Simulation summary

AlGa₂N₃ in P-3m1, No. 164 by GW (G0W0 from PBEsol) -> calculated minimum direct band gap 3.522 eV [observed: AlGa2N3 (alloy, P63mc): band gap 4.09 eV (film, photoluminescence peak)]
Na₂YAuCl₆ in Fm-3m, No. 225, at 6 GPa by HSE06 -> calculated minimum direct band gap 3.555 eV
α-BiFeO₃ by PBE0 -> calculated minimum direct band gap 4.091 eV, largest on-site spin moment 4.132 μ_B [observed: ordered moment 3.75 μB (R3c, for Fe)]
Mg₂SSe in P4/mmm, No. 123, uniaxial ε_[110] = +1.5%, ε_⊥ = 0 by GW (G0W0 from PBE) -> calculated minimum direct band gap 3.492 eV
WTe₂, 2D form, +0.5% in-plane biaxial strain by HSEsol (remark: doubtful: the step to a band edge, which was taken from another method's bands, may not hold here) -> calculated minimum direct band gap 1.673 eV
double perovskite Cs₂NaScBr₆ by HSE06 -> calculated minimum direct band gap 4.624 eV
KScTi2O6 in Amm2 by HSE06 -> calculated minimum direct band gap 4.646 eV
3R-MoSSe in R3m, -2% biaxial strain in the (0001) plane by HSE06@PBE -> calculated minimum direct band gap 2.449 eV